With PBEsol, we obtain for Na2HgMnCl6 [R3] a calculated bandgap energy of 0.81 eV. Calculations on Ta2AlC [P6_3/mmc] (at a pressure of 15 GPa) with PBEsol yield an average volume per atom of 13.2 Å³/atom. Calculations on TaSi5CGe5 [P3m1] with r²SCAN yield a density of electronic states g(E) within roughly 0.4 eV on either side of the Fermi level of 0.370 states/eV per atom. Calculations on FeNb2S6 [Cm] with DSH yield a calculated bandgap energy of 1.76 eV. Calculations on ZrTaNbMoS8 [Cm] with rev-vdW-DF2 yield an average volume per atom of 19.6 Å³/atom. With HSE06+D3, we obtain for monoclinic benzene (C6H6) [P21/c] (at 0.5 GPa) (remark: without LO-TO splitting) a top zone-centre optical mode of 3219 cm-1. Calculations on Sr2Ca2Mg2P2BiSb [Cm] with vdW-DF3-opt1 (remark: doubtful: it includes the strain energy of another functional's geometry) yield a ΔHf of -1.04 eV/atom. Calculations on rutile-type palladium difluoride [P4_2/mnm] (relaxed from the rutile structure) with PBEsol yield a density of electronic states g(E) within roughly 0.2 eV on either side of the Fermi level of 0.785 states/eV per atom. With PET-OMAD-S (machine-learned potential), we obtain for Na5AgAs2S8 [Pm] ([010] axis strained uniaxially by -0.75%) an average volume per atom of 25.3 Å³/atom. Calculations on Heusler TiCo2Sn ((110) plane strained biaxially by +3%) with LDA (remark: doubtful) yield an average volume per atom of 13.6 Å³/atom. In experiments on unstrained TiCo2Sn (Fm-3m), the volume is 13.96 Å³/atom (diffraction). With PBEsol, we obtain for Ca2RhPt3 [R-3m] a ΔHf of -0.82 eV/atom. Calculations on CsB3S5 [P1] with PBEsol yield an average volume per atom of 23.0 Å³/atom. With r²SCAN, we obtain for ordered Cd0.4Mg0.6S0.6Se0.4 [Imm2] (under biaxial strain of +1.6% in the (010) plane, other dimensions fixed) (remark: doubtful) a hole effective mass (harmonic mean over directions) of 0.558 mₑ. With PET-OMat-S (machine-learned potential), we obtain for Hf5MnCo4 [P4/mmm] a B0 of 147 GPa. Calculations on Hf2NbGeO8 [Cmmm] with r²SCAN+rVV10 (remark: doubtful: it includes the strain energy of another functional's geometry) yield a ΔHf of -3.08 eV/atom. Calculations on Nb4Pb4BiSb3 [I4mm] with r²SCAN yield a density of electronic states g(E) within roughly 0.4 eV on either side of the Fermi level of 0.381 states/eV per atom. Calculations on AlGaS2Se [Cm] with r²SCAN yield a shear sound speed (polycrystalline) of 2.611 km s⁻¹ and a Debye temperature from elastic constants of 303.4 K. Calculations on CaSnTeO6 [P312] (+3% uniaxial strain along [1-100]) with HSE06 yield a calculated bandgap energy of 4.47 eV. Calculations on BaSrMg2In6 [C222] (-4.5% biaxial strain in the (001) plane) with PBEsol yield a density of electronic states g(E) within roughly 0.2 eV on either side of the Fermi level of 0.347 states/eV per atom, a strain energy per atom of 34.48 meV/atom and an average in-plane normal stress (+ tensile, − compressive) of -4.662 GPa. With PBEsol+SOC, we obtain for Pt5PbGe [P4/mmm] a density of electronic states g(E) within roughly 0.2 eV on either side of the Fermi level of 0.154 states/eV per atom. With r²SCAN, we obtain for BaMoSbO6 [P312] a ΔHf of -2.26 eV/atom. Calculations on HfZrTi2O8 [Cm] with PBEsol yield an average electron effective mass of 0.83 mₑ. Calculations on RePt3O6 [Cmmm] with HSE06 yield a density of electronic states g(E) within roughly 0.2 eV on either side of the Fermi level of 0.226 states/eV per atom. With MN15-L, we obtain for L10 TiIr (+1.6% [110] uniaxial strain, lateral dimensions fixed) a density of electronic states g(E) within roughly 0.2 eV on either side of the Fermi level of 0.929 states/eV per atom and a mean carrier speed at the Fermi energy of 4.331 10⁵ m/s. Calculations on CoPtPd5 [R3m] with EAM (force field) yield a C44 of 51.25 GPa, a Poisson's ratio (Voigt–Reuss–Hill average) of 0.374, a longitudinal sound velocity vl (polycrystalline) of 4.776 km s⁻¹, a shear sound speed (polycrystalline) of 2.140 km s⁻¹ and a Debye temperature from elastic constants of 296.2 K. Calculations on Sr3Sc2ZrO9 [P-3m1] (on the lattice of Ba3Sc2ZrO9) with vdW-DF-cx yield a density of electronic states g(E) within roughly 0.4 eV on either side of the Fermi level of 0.741 states/eV per atom. Calculations on Be2Cd3SSe4 [I-4m2] ((001) plane strained biaxially by -1.5%) with HSE06 yield a unit cell dimension a of 3.879 Å, a lattice constant c of 30.10 Å, a mass density of 5.156 g/cc, an average nearest-neighbor distance ⟨dNN⟩ of 2.427 Å, a minimum first-shell coordination distance d_min of Se of 2.273 Å and a first-shell Se bond distance (max.) of 2.610 Å. With HSE06, we obtain for YIn3B4O12 [R32] (at a pressure of 16 GPa) a calculated bandgap energy of 5.92 eV. With r²SCAN, we obtain for Ta3Os [Pm-3n] a calculated bandgap energy of 0.00 eV. With r²SCAN, we obtain for Pt3Au8 [C2/m] a ΔHf of 0.03 eV/atom. With PET-OMat-S (machine-learned potential), we obtain for Co2PtSiO4 [Fmm2] (remark: without LO-TO splitting) a top zone-centre optical mode of 885 cm-1. With HSE06, we obtain for CsVN2 [Fd-3m] an average volume per atom of 17.7 Å³/atom.